First-principles data

| crystal | space group | case | experiment | theory | volume [Å³/atom] |
|---|---|---|---|---|---|
| In$_{2}$PAs | No. 122 | (100) in-plane biaxial strain of +2.4% | - | PET-MAD-S 1.6+D3(BJ) (machine-learned potential) | 27.1 |
| LuOs$_{3}$B$_{2}$ | No. 191 | (10$\bar{1}$0) in-plane biaxial strain of -0.8% | unstrained LuOs3B2 (P6/mmm): volume 13.16 Å³/atom (diffraction) | r2SCAN | 13.0 |